According to PET-OMAD-S (machine-learned potential), NbTaIn2O8 [P2, #3] (under biaxial strain of -0.75% in the (010) plane) has a strain energy of 1.129 meV atom⁻¹ and an average in-plane stress (σ_xx + σ_yy)/2 (tensile > 0) of -1.993 GPa.
According to optB88-vdW, CuNiSb2 [P-3m1, #164] (under biaxial strain of -2% in the (11-20) plane) has a density of electronic states g(E) within roughly 0.2 eV on either side of the Fermi level of 0.374 states/eV per atom and a Fermi-surface average of v_F of 7.412 10⁵ m/s.
At the HISS level, Cd4SSe2Te [Pmm2] shows a CBM effective mass of 0.13 m0.
At the HSEsol level, PdNiSn4 [P4/mmm] (at 2 GPa) (remark: without LO-TO splitting) shows a highest optical phonon frequency at Γ of 189 cm^-1.
At the r2SCAN level, Ca3Cd2Cu2As4 [P-3m1] (remark: without LO-TO splitting) shows a highest optical phonon frequency at Γ of 241 cm^-1.
At the PBEsol level, TaNO [I41md, #109] (-4.5% equibiaxial strain in (001), other strain components zero) shows a min. optical phonon freq. at Γ (imag. as negative) of -123.1 cm^-1.
At the DD-RSH-CAM level, orthorhombic GaLaO3 ([001], [010] shear strain component = +4.5%) shows a calculated band gap E_g of 6.66 eV. When unstrained GaLaO3 (Pnma) is measured, the band gap is 4.4 eV.
At the PBEsol level, Ba2Ca4SeS5 [C2/m] shows an average ε_∞ of 5.263 and an isotropically averaged refractive index n(λ → ∞) of 2.294.
At the M08-HX level, Zn2Cd2Se3Te [Pm, #6] ([001], [010] shear strain component = +6.75%) shows a calculated minimum direct band gap of 4.066 eV.
According to LDA, MgHgSn2P4 [I-4] has a formation energy from the elements of -0.16 eV per atom.
According to WC, RhMo3 [Pm-3n, #223] (cell parameters taken from Nb3Rh) has a density of electronic states g(E) within roughly 0.2 eV on either side of the Fermi level of 1.535 states/eV per atom.
According to GFN1-xTB (tight binding), Ga2InN3 [Imm2, #44] (under biaxial strain of -1% in the (100) plane) has a strain energy of 1.582 meV atom⁻¹ and an average in-plane stress (σ_xx + σ_yy)/2 (tensile > 0) of -1.808 GPa.
According to PET-OMAD-S (machine-learned potential), CdPb5S6 [C2/m, #12] has a bulk modulus B_0 of 56 GPa.
At the TASK level, SnCoTa [F-43m, #216] (cell parameters taken from VCoSn) shows a calculated minimum direct band gap of 1.988 eV.
According to HSE06, MgCu2SiSe2Te2 [Fmm2, #42] has a formation energy from the elements of -0.53 eV per atom.
At the r2SCAN level, LaBi2O4Br [P4/mmm] (-1.6% uniaxial strain along [100]) (remark: without LO-TO splitting) shows a highest optical phonon frequency at Γ of 516 cm^-1.
At the r2SCAN+D3(BJ) level, orthorhombic tridymite (SiO2) [C2221] shows a cell volume per atom of 14.4 Å3/atom. As measured, SiO2 (C2221) has a volume of 15.08 Å³/atom (diffraction).
According to vdW-DF-cx, Co2Fe3 [Fmmm, #69] has a density of electronic states g(E) within roughly 0.4 eV on either side of the Fermi level of 0.966 states/eV per atom, a spin polarization P close to the Fermi level of -38.63 % and a largest local magnetic moment (spin contribution) of 2.546 μ_B.
According to DD-PBE0, AgNa2BiBr6 [R3] (on the lattice of KNa2BiBr6) has a calculated minimum direct band gap of 4.517 eV.
At the PBEsol level, K2TeBr4I2 [C2/m, #12] shows a reciprocal of the direction-averaged inverse hole effective mass of 1.025 m0, a Voigt–Reuss–Hill shear modulus of 3.30 GPa, a Young's modulus E in the Hill approximation of 8.99 GPa, a Poisson's ratio (Hill) of 0.363 and a longitudinal wave velocity of the polycrystalline aggregate of 1.964 km/s.
According to PBEsol, AlGa2In2N5 [Imm2, #44] (remark: doubtful) has a total (electronic + ionic) dielectric constant of 11.9.
At the PBEsol level, ZnAu [P-6m2, #187] (cell parameters taken from AuAl) (remark: doubtful) shows a Fermi-surface average of v_F of 9.624 10⁵ m/s.
At the vdW-DF2 level, HfAl2ZnN4 [I-42m, #121] shows a formation energy from the elements of -1.47 eV per atom.
According to r2SCAN+D3(BJ), ZrS2 [C2/m, #12] (remark: doubtful) has a c of 12.00 angstrom.